Calculated properties

GW (G0W0@PBE) predicts that cubic BAs (F-43m) (+2.4% uniaxial strain along [001], other dimensions held) has a theoretical smallest direct gap of 3.954 eV. As measured, unstrained BAs (zinc blende, F-43m) has a smallest direct gap of 4.12 eV (300 K, spectroscopic ellipsometry).